formula, space group, system, method, remark, result, experiment
monoclinic Mg2BeTe2Se, No. 8, -, PET-MAD-S 1.6 (machine-learned potential), -, E_form -0.91 eV per atom, -
B2 TiRh, -, -, DFT-r2SCAN, -, average volume per atom 14.8 Å^3/atom, TiRh (P4/mmm): volume = 14.60 Å³/atom (diffraction)
Mg4BC, P-3m1, P-3m1 order with 0% unlike pairs, PBEsol+D3, doubtful: it includes the strain energy of another functional's geometry, energy relative to the P3m1 ordering 213.3 meV per atom, -
rhombohedral ordered In0.4Al0.6P, No. 160, (0001)-plane biaxial strain: -2%, DFT-PBEsol, -, strain along the (0001) plane normal 1.189 %, -
tetragonal Ni2TaCd, No. 123, -, optB86b-vdW, -, density of electronic states g(E) within roughly 0.2 eV on either side of the Fermi level 0.498 states/eV per atom; mean Fermi velocity ⟨vF⟩ 4.129 10⁵ m/s, -
monoclinic CuPdRh6, No. 12, -, DFT (LDA), -, density of electronic states g(E) within roughly 0.2 eV on either side of the Fermi level 1.385 states/eV per atom, -
hexagonal InAu2Sb2, No. 194, -, MVS, doubtful, density of electronic states g(E) within roughly 0.2 eV on either side of the Fermi level 0.356 states/eV per atom, -
tetragonal ZnCaSr4, No. 123, -, DFT-HSE06, -, calculated energy gap 0.00 eV, -
hexagonal Cu2Pt3Ba, No. 191, -2.4% [0001] uniaxial strain, DFT (LDA), -, density of electronic states g(E) within roughly 0.2 eV on either side of the Fermi level 0.559 states/eV per atom; ΔE vs. the undeformed cell 6.335 meV per atom; uniaxial tensile stress (negative in compression) -4.528 GPa, -
trigonal ZrHf3S5Te3, No. 156, (0001)-plane biaxial strain: +0.8%, sX-LDA, -, calculated energy gap 0.00 eV, -
orthorhombic Cr2Nb2TaN5, No. 44, at a pressure of 5 GPa, PBEsol+DMFT, -, calculated energy gap 0.00 eV, -
hexagonal ZnTe, No. 181, -, DFT-r2SCAN, -, mh* (harmonic average over directions) 0.196 m₀, "ZnTe (phase not stated): hole mass = 0.6 m_e (300 K, zincblende and wurtzite not distinguished)"
cubic ordered Hf0.5Ti0.5Br3, No. 225, -, DFT (LDA), not the ground state, net magnetization 0.24 Bohr magnetons per atom, -
tetragonal WLi2S4, No. 121, -, DFT-r2SCAN, doubtful: it includes the strain energy of another functional's geometry, E_form -1.01 eV per atom, -
monoclinic SnInCd2, No. 11, lattice fixed to that of Ag2InSn, DFT (LDA), -, density of electronic states g(E) within roughly 0.4 eV on either side of the Fermi level 0.367 states/eV per atom, -
monoclinic C22Br14, No. 12, -, r2SCAN+rVV10, -, average volume per atom 19.7 Å^3/atom, -
VMoMnGe, F-43m, -, MACE-MPA-0 (machine-learned potential), not the ground state, frequency of the lowest Γ-point optical mode (negative values denote imaginary frequencies) 162.0 1/cm, -
C7H4BrNS, P21, at 1.5 GPa, HSE06+D3, -, me* 1.91 m₀, -
tetragonal NiZnCe2N, No. 123, -, DFT-PBEsol, -, frequency of the lowest Γ-point optical mode (negative values denote imaginary frequencies) -39.84 1/cm, -
cubic ZnCuCoTi, No. 216, -, HSEsol, -, average volume per atom 12.8 Å^3/atom, -
cubic Rn, No. 225, -, rVV10, -, me* 0.26 m₀, -
monoclinic Sc2Fe2CSn2, No. 12, "spin-polarized, FM", DFT-r2SCAN, -, density of electronic states g(E) within roughly 0.4 eV on either side of the Fermi level 0.421 states/eV per atom; spin polarization P close to the Fermi level -8.66 %; maximum spin magnetic moment on a single atom 2.712 μB, -
Nb2MoO8, Cmm2, -, v2-sregTM, -, mh* (harmonic average over directions) 2.291 m₀; median energy of optical excitations 5.213 eV, -
KAg3HgC6N6, P312, -, DFT-PBEsol, doubtful: it relaxed to a cell whose proportions differ from the given one's by over 8%, average volume per atom 19.6 Å^3/atom, -